Simulation summary

With MACE-MPA-0 (machine-learned potential), we obtain for rhombohedral TiCrO$_3$ (R$\bar{3}$) (remark: without LO-TO splitting) a highest zone-center phonon frequency of 543 cm-1.

With DFT (PBE), we obtain for tetragonal CaHfO$_2$S (P4/mmm) (remark: without LO-TO splitting) a highest zone-center phonon frequency of 529 cm-1.

With r2SCAN meta-GGA, we obtain for rhombohedral SrSi$_2$ (R$\bar{3}$m) (remark: without LO-TO splitting) a highest zone-center phonon frequency of 403 cm-1.

Calculations on wurtzite SiC (under biaxial strain of +2.4% in the (10$\bar{1}$0) plane, other dimensions fixed) with AM05 (remark: without LO-TO splitting) yield a highest zone-center phonon frequency of 785 cm-1. In experiments on unstrained SiC (3C (zinc blende), F-43m), the highest zone-centre phonon is 797.5 cm⁻¹ (292 K, FTIR reflectance).